Crystal & Symmetry & System & Method & Remark & Result & observed \\
\hline
Fe3Co2Pd & Cmmm & - & PET-OMat-S (machine-learned potential) & - & volume 12.4 Å³ per atom & - \\
PbSiGe$_{2}$ & No. 25 & +1.5% uniaxial strain along [100] & rev-vdW-DF2 & doubtful & density of states within about 0.2 eV of the Fermi level 0.105 states/eV per atom & - \\
HfZrS$_{2}$Se$_{2}$ & No. 8 & +1.5% uniaxial strain along [001] & PBE+D3(BJ) & - & hole mass (harmonic mean over directions) 0.300 m_e; energy relative to the unstrained cell 1.836 meV/atom; uniaxial stress, positive in tension 1.757 GPa & - \\
Cu-Co-Ni-Sn compound Cu$_{4}$CoNiSn$_{2}$ & No. 38 & -2.4% uniaxial strain along [001] & PBE & - & density of states within about 0.2 eV of the Fermi level 0.573 states/eV per atom; energy relative to the unstrained cell 3.687 meV/atom; uniaxial stress, positive in tension -3.303 GPa & - \\
SnSeTe & - & free-standing 2D crystal & LDA & - & lowest optical phonon at the zone centre (negative if imaginary) 39.05 cm⁻¹ & - \\
In$_{3}$GaP$_{3}$Sb & No. 25 & - & PBEsol & - & lattice constant a 4.176 Å; lattice constant b 8.410 Å; lattice constant c 5.905 Å; density 5.036 g/cm³; mean distance to the nearest neighbour 2.503 Å & - \\
HfSe2 & - & sheet, +1.6% biaxial strain in its plane & LDA & without LO-TO splitting & highest zone-center phonon 220 cm⁻¹ & - \\
VWSe4 & - & sheet, +1% biaxial strain in its plane & LDA & doubtful: the smearing may have much effect on the result & magnetic moment 0.00 μB per atom & - \\
hafnium disilicide (HfSi$_{2}$) & No. 225 & - & optB88-vdW & - & density of states within about 0.2 eV of the Fermi level 0.732 states/eV per atom; mean Fermi velocity 4.390 10⁵ m/s & - \\
tetragonal iron telluride & - & - & rev-vdW-DF2 & - & volume 21.2 Å³ per atom & FeTe (P63/mmc): volume = 17.67 Å³/atom (diffraction) \\
PbTiO3 & Amm2 & - & HSEsol & - & theoretical band gap 2.99 eV & - \\
MgLa$_{2}$O$_{4}$ (magnesium lanthanum oxide) & No. 139 & -0.8% biaxial strain in the (001) plane & PBEsol & - & volume 13.2 Å³ per atom & - \\
ZrP2 & Pnma & +2% uniaxial strain along [010] & MACE-MPA-0 (machine-learned potential) & - & energy relative to the unstrained cell 4.068 meV/atom; uniaxial stress, positive in tension 4.008 GPa & - \\
Si$_{2}$GeSb$_{4}$ & No. 11 & - & SCAN & - & density of states within about 0.4 eV of the Fermi level 0.333 states/eV per atom & - \\
hcp gold & - & - & r²SCAN+D4 & - & theoretical band gap 0.00 eV & Au (Fm-3m): band gap = 0 eV (a metal, no gap) \\
Li$_{2}$Pd$_{3}$TeO$_{8}$ & No. 166 & - & r²SCAN+rVV10 & - & theoretical band gap 0.00 eV & - \\
ferroelectric LiTaO3 & R3c & +1.5% biaxial strain in the (0001) plane & PET-MAD-S 1.6+D3(BJ) (machine-learned potential) & - & lowest optical phonon at the zone centre (negative if imaginary) 139.9 cm⁻¹ & - \\
GaVS2Se2 & Pm & +3.6% shear strain between [001] and [010] & LDA & - & magnetic moment 0.00 μB per atom & - \\
MnNbP$_{2}$ (manganese niobium phosphide) & No. 164 & - & PET-OMat-S (machine-learned potential) & - & lowest optical phonon at the zone centre (negative if imaginary) 188.2 cm⁻¹ & - \\
K$_{4}$ZnP$_{2}$ (potassium zinc phosphide) & No. 166 & - & SCAN & doubtful & hole mass (harmonic mean over directions) 2.709 m_e & - \\
WNbS$_{3}$Se & No. 156 & - & MACE-MPA-0 (machine-learned potential) & doubtful: it includes the strain energy of another functional's geometry & formation energy -0.82 eV per atom & - \\
rock-salt AlSb & Fm-3m & - & WC & - & volume 23.1 Å³ per atom & AlSb (F-43m): volume = 28.86 Å³/atom (diffraction) \\
HfTiMoN$_{3}$ (hafnium titanium molybdenum nitride) & No. 156 & - & PBEsol & - & formation energy -1.39 eV per atom & - \\
ScTlS$_{2}$ (scandium thallium sulfide) & No. 194 & +5.4% shear strain between [0001] and [1-100] & HSE06 & - & theoretical band gap 1.38 eV & unstrained ScTlS2 (P63/mmc): band gap = 1.51 eV (optical) \\
ZrSSe & - & free-standing 2D crystal & r²SCAN & - & hole mass (harmonic mean over directions) 0.221 m_e & - \\
Mg-Ag-Au compound Mg$_{4}$Ag$_{3}$Au & No. 229 & -1.5% biaxial strain in the (001) plane & vdW-DF & - & density of states within about 0.2 eV of the Fermi level 0.284 states/eV per atom & - \\
zinc silicon nitride (ZnSiN$_{2}$) & No. 160 & +2.4% biaxial strain in the (0001) plane, other dimensions held & PET-OMat-S+D3(BJ) (machine-learned potential) & - & lowest optical phonon at the zone centre (negative if imaginary) 173.7 cm⁻¹ & - \\
calcium magnesium tungstate (Ca$_{2}$MgWO$_{6}$) & No. 225 & - & PET-MAD-S 1.6 (machine-learned potential) & - & volume 11.8 Å³ per atom & Ca2MgWO6 (P21/c): volume = 11.60 Å³/atom (293 K, diffraction) \\
monoclinic hafnium oxide & No. 14 & - & LDA & - & volume 11.0 Å³ per atom & volume = 11.53 Å³/atom (diffraction) \\
SrSnZrTiO6 & F-43m & - & MACE-MPA-0 (machine-learned potential) & - & formation energy -2.86 eV per atom & - \\
Cd$_{2}$SSe & No. 186 & - & PBEsol & - & volume 26.5 Å³ per atom & - \\
PtIrSi (platinum iridium silicide) & No. 216 & - & PBEsol & - & formation energy -0.66 eV per atom & - \\